Calculated properties

Formula, Space group, System, Theory, Result, lab value
10H-SiC, P3m1, -2% uniaxial strain along [0001], Vashishta (force field), volume 10 Å³ per atom, unstrained SiC (P3m1): volume = 10.34 Å³/atom (diffraction)
MgCdTe2, I-42d, +2% uniaxial strain along [001], mBJ, theoretical band gap 2.6 eV, -
Co₂MoVP₄, #187, -, PET-OMat-S (machine-learned potential), energy of formation -0.6 eV per atom, -
HgZn₃S₃Se, #156, -, Stillinger-Weber (force field), lowest optical phonon at the zone centre (negative if imaginary) 51.45 cm⁻¹, -